First-principles data

r2SCAN predicts that RbNaCoMnSe3 (C2/m) has a cell volume per atom of 29.9 Å³/atom.
r²SCAN+rVV10 gives Er(OH)Se (Pnma) a cell volume per atom of 15.9 Å³/atom.
r²SCAN+U predicts that FeOsO<sub>4</sub> (Pnc2) has a cell volume per atom of 10.5 Å³/atom.
r²SCAN+rVV10 gives Ga2S9 (Aea2) a cell volume per atom of 24.9 Å³/atom.
r2SCAN predicts that FeGe<sub>2</sub> (C2/m) has a cell volume per atom of 16.2 Å³/atom.
r2SCAN predicts that Ca<sub>2</sub>CuIn (Amm2) has a cell volume per atom of 26.3 Å³/atom.
r²SCAN+rVV10 gives Hf<sub>2</sub>VN<sub>4</sub> (C2/m) a cell volume per atom of 12.5 Å³/atom.
r2SCAN gives Li4GeS4 (Pnma) a cell volume per atom of 18.7 Å³/atom. As measured, it has a volume of 18.59 Å³/atom (diffraction).
r²SCAN+rVV10 gives ScAs<sub>3</sub>S<sub>6</sub> (P6<sub>3</sub>) a cell volume per atom of 25.8 Å³/atom.
r2SCAN gives Cr2Nb13O15 (C2/m) a cell volume per atom of 12.2 Å³/atom.
r2SCAN predicts that Sc<sub>2</sub>Fe<sub>3</sub>Si<sub>3</sub> (Im-3m) has a cell volume per atom of 15.5 Å³/atom.
r²SCAN+U gives orthorhombic CuGeO<sub>3</sub> a cell volume per atom of 12.1 Å³/atom. In the lab, CuGeO3 (Pmma) shows a volume of 11.95 Å³/atom (diffraction).
r2SCAN gives CrRuAl<sub>3</sub> (P4/nmm) a cell volume per atom of 13.8 Å³/atom.
r2SCAN gives CsRuO₄(O₂)Cl (P2₁) a cell volume per atom of 19.9 Å³/atom.
r2SCAN gives W<sub>2</sub>N<sub>3</sub> (P6<sub>3</sub>/mmc) (non-spin-polarized) a cell volume per atom of 11.5 Å³/atom.
r²SCAN+U predicts that SrMnO2(SO4) (P-1) has a cell volume per atom of 12.7 Å³/atom.